Computed values

compound & symmetry & functional & theoretical band gap [eV] & observed \\
\hline
monoclinic ZnLi$_{3}$SbO$_{5}$ & Cm, No. 8 & r2SCAN meta-GGA & 1.91 & - \\
monoclinic LaSbN$_{2}$ & C2/c, No. 15 & HSE06 hybrid DFT & 1.19 & - \\
hexagonal AuScO$_{2}$ (gold scandium oxide) & P6$_{3}$/mmc, No. 194 & HSE06 hybrid DFT & 2.97 & - \\
tetragonal Cs$_{2}$InF$_{5}$ (cesium indium fluoride) & P4/mmm, No. 123 & HSE06 hybrid DFT & 7.09 & - \\
LiCaMgSiN3 & C2/m & r2SCAN meta-GGA & 3.46 & LiCaMgSiN3 (C2/m): band gap 4.6 eV (powder, doped, UV/vis reflectance edge) \\
monoclinic Na$_{2}$H$_{2}$O & P2$_{1}$/m, No. 11 & HSE06 hybrid DFT & 4.66 & - \\
cubic RaIn$_{2}$O$_{4}$ (radium indium oxide) & Fd$\bar{3}$m, No. 227 & r2SCAN meta-GGA & 1.63 & - \\
monoclinic Pb$_{3}$Br$_{4}$Cl$_{10}$ & C2/m, No. 12 & HSE06 hybrid DFT & 2.85 & - \\
LiAl2TaN4 & I-4 & HSE06 hybrid DFT & 4.33 & - \\
monoclinic GaAlF$_{4}$ (gallium aluminum fluoride) & P2$_{1}$/m, No. 11 & HSE06 hybrid DFT & 4.34 & - \\
monoclinic Bi$_{7}$Ta$_{3}$O$_{18}$ (bismuth tantalum oxide) & C2/m, No. 12 & HSE06 hybrid DFT & 3.55 & - \\
tetragonal AgThAsO & P4/nmm, No. 129 & HSE06 hybrid DFT & 0.41 & - \\